formula  space group  system  method  remark  result  experimental value
Al  Fm-3m  at 20 GPa  DFT-r2SCAN  -  density of electronic states g(E) within roughly 0.2 eV on either side of the Fermi level 0.292 states/eV per atom; mean magnitude of the group velocity on the Fermi surface 16.29 10⁵ m/s; direction-averaged Drude plasma frequency 12.67 eV; bulk resistivity × MFP, directional mean 5.396 10⁻¹⁶ Ω m²  Al (Fm-3m) at ambient pressure: plasma energy 14.98 eV, product of resistivity and mean free path 7.6 10⁻¹⁶ Ω m² (single crystal, by Fuchs' model, residual resistivity against thickness)
Ti2CGe MAX phase  P63/mmc  -0.75% uniaxial strain along [0001]  DFT-PBEsol  -  density of electronic states g(E) within roughly 0.2 eV on either side of the Fermi level 0.391 states/eV per atom; energy relative to the unstrained structure 0.619 meV/atom; axial stress under uniaxial loading (tensile positive) -1.951 GPa  -
Zn2SSe  P3m1  -  PET-OMAD-S (machine-learned potential)  without LO-TO splitting  highest phonon wavenumber at q = 0 (without LO–TO splitting) 300 cm^-1  -
SrPd$_2$P$_2$  I4/mmm  -  PET-OMAD-S (machine-learned potential)  -  Hill shear modulus 53.46 GPa; Young's modulus E in the Hill approximation 138.5 GPa; single-crystal elastic constant C11 174.2 GPa; single-crystal elastic constant C12 67.88 GPa; single-crystal elastic constant C13 86.56 GPa; single-crystal elastic constant C33 191.0 GPa  -
wurtzite AlN  P6$_3$mc  under 6 GPa  DFT-PBEsol  -  Debye temperature from elastic constants 914.5 K  AlN (P63mc) at ambient pressure: Debye temperature 966 K (single crystal, from elastic constants, average of measured single-crystal elastic constants)
TaNbP2  Pc  -  DFT-PBEsol  -  transverse acoustic velocity v$_T$ in polycrystalline form 3.700 km/s; Debye temperature from elastic constants 490.8 K  -
zinc-blende CdS  -  -  DFT (LDA)  -  B$_0$ 68 GPa  CdS (P63mc): bulk modulus 59 GPa
Cd2TeSe  Cm  -  DFT (LDA)  -  mean atomic volume 30 Å3/atom  -
B1 CaS  -  ε_[001] = -2%, uniaxial  r²SCAN+rVV10  -  mean atomic volume 23 Å3/atom  unstrained CaS (Fm-3m): volume 23.03 Å³/atom (diffraction)
Na$_2$Te  Fm-3m  under 4 GPa  AM05  -  conduction-band effective mass 0.22 mₑ  -
α-CsCl  Pm-3m  -  DFT-HSE06  -  calculated minimum direct band gap 6.626 eV  band gap 8.3 eV (CsCl type, mostly low-temperature values)
NiCuAl$_2$  P4/mmm  -  DFT-PBEsol  without LO-TO splitting  highest phonon wavenumber at q = 0 (without LO–TO splitting) 358 cm^-1  -